Formula & Symmetry & System & Theory & Remark & Result & lab value \\
\hline
Sn2O3 & - & Bi substituting for Sn (6-fold site) in a sheet, 1 in 12 & HSE06 & - & calculated widest gap near the Fermi level 2.573 eV; calculated gap between filled and empty levels 0.435 eV; net spin moment of the cell 1 μB; largest spin moment on one atom 0.112 μB & - \\
MgCu2SiSTe3 & Cm & Bi substituting for Te (site 1 of 2), 1 in 12 & HSE06 & - & calculated widest gap near the Fermi level 1.359 eV; calculated gap between filled and empty levels 0.000 eV & - \\
InGaB$_2$N$_4$ & I$\bar{4}$2m & - & r²SCAN0 & - & calculated widest gap near the Fermi level 4.345 eV; calculated gap between filled and empty levels 4.345 eV & - \\
cubic WSnO$_4$ & - & In substitutional on Sn, 1 out of 4 & PBE0 & doubtful & calculated widest gap near the Fermi level 2.300 eV & undoped WSnO4 (β, cubic, P213): band gap = 2.6 eV \\
Ga3Al3P4As2 & P3m1 & neutral As-on-Al antisite (site 1 of 3), 48-atom cell & HISS & - & calculated widest gap near the Fermi level 0.501 eV; calculated gap between filled and empty levels 0.501 eV & - \\
W$_2$Mo$_2$STe$_7$ & P1 & Se substitutional on Te (site 6 of 7), 1 out of 14 & HSE06 & - & calculated widest gap near the Fermi level 1.033 eV; calculated gap between filled and empty levels 1.033 eV & - \\
chalcopyrite copper aluminium disulphide & - & - & HSE06 & - & calculated widest gap near the Fermi level 3.147 eV; calculated gap between filled and empty levels 3.147 eV & band gap = 3.49 eV (chalcopyrite, 300 K, direct, electroreflectance) \\
Mg2SeI2 & - & Te substituting for Se in a sheet, 1 in 9 & HSE06 & - & calculated widest gap near the Fermi level 3.459 eV; calculated gap between filled and empty levels 3.459 eV & - \\
K$_3$CaHP$_2$O$_8$ & C2/m & neutral O vacancy (3-fold site), simulation box of 30 atoms & r²SCAN & - & calculated widest gap near the Fermi level 4.231 eV; calculated gap between filled and empty levels 4.231 eV & - \\
stannite-type Cu$_2$CdGeTe$_4$ & - & - & HSE06 & - & calculated widest gap near the Fermi level 0.751 eV; calculated gap between filled and empty levels 0.751 eV & - \\
Ba$_2$ZrTiO$_6$ & Fm$\bar{3}$m & - & r²SCAN & - & calculated widest gap near the Fermi level 2.809 eV; calculated gap between filled and empty levels 2.809 eV & Ba2ZrTiO6 (alloy, Pm-3m): band gap = 3.3 eV (diffuse reflectance) \\
tetragonal barium tungsten oxide & - & - & HISS & - & calculated widest gap near the Fermi level 7.119 eV; calculated gap between filled and empty levels 7.119 eV & - \\
6H-zinc monosulfide & - & neutral S vacancy (site 2 of 3), simulation box of 36 atoms & HSE06 & - & calculated widest gap near the Fermi level 2.958 eV; calculated gap between filled and empty levels 2.958 eV & undoped ZnS (6H, P63mc): band gap = 3.84 eV \\
NaInSeTe & Cc & - & DD-r²SCANH & - & calculated widest gap near the Fermi level 2.853 eV; calculated gap between filled and empty levels 2.853 eV & - \\
stibnite Sb2S3 & Pnma & Se substituting for Sb (5-fold site), 1 in 16 & HSE06 & - & calculated widest gap near the Fermi level 0.600 eV; calculated gap between filled and empty levels 0.000 eV & undoped Sb2S3 (antimonite, Pnma): band gap = 1.7 eV \\
wurtz-stannite Cu$_2$HgSiSe$_4$ & - & - & r²SCAN & - & calculated widest gap near the Fermi level 0.302 eV; calculated gap between filled and empty levels 0.302 eV & - \\
Ge3Si & Cm & neutral Si-on-Ge antisite (site 5 of 12), 64-atom cell & HSE06 & - & calculated widest gap near the Fermi level 1.052 eV; calculated gap between filled and empty levels 1.052 eV & - \\
BaTeI & C2/m & - & HSE06 & - & calculated widest gap near the Fermi level 1.748 eV; calculated gap between filled and empty levels 1.748 eV & - \\
2H-ScCuO$_2$ & - & Y substitutional on Sc, 1 out of 8 & M05 & - & calculated widest gap near the Fermi level 4.645 eV; calculated gap between filled and empty levels 4.645 eV & undoped ScCuO2 (phase not stated): optical gap = 3.3 eV \\
Cd$_8$STe$_7$ & Amm2 & neutral Cd vacancy (site 1 of 4), simulation box of 32 atoms & r²SCAN & - & calculated widest gap near the Fermi level 1.166 eV; calculated gap between filled and empty levels 0.000 eV & - \\
Ga$_3$Al$_4$As$_7$ & I$\bar{4}$m2 & - & HSE06 & - & calculated widest gap near the Fermi level 2.027 eV; calculated gap between filled and empty levels 2.027 eV & - \\
Cs$_2$HfF$_4$Cl$_2$ & C2/m & neutral Cl vacancy, simulation box of 36 atoms & evGW0@r²SCAN & - & calculated widest gap near the Fermi level 4.699 eV; calculated gap between filled and empty levels 3.643 eV & - \\
Sc$_5$In$_3$N$_8$ & Cmmm & - & HSE06 & - & calculated widest gap near the Fermi level 1.840 eV; calculated gap between filled and empty levels 1.840 eV & - \\
MgZnO$_2$ & I$\bar{4}$2d & Li substitutional on Zn, +0.75% equibiaxial strain parallel to (001), Li doping level 25% & r²SCAN & - & calculated widest gap near the Fermi level 2.998 eV; calculated gap between filled and empty levels 0.000 eV & Mg0.5Zn0.5O (alloy): band gap = 4.5 eV (film, metastable solid solution) \\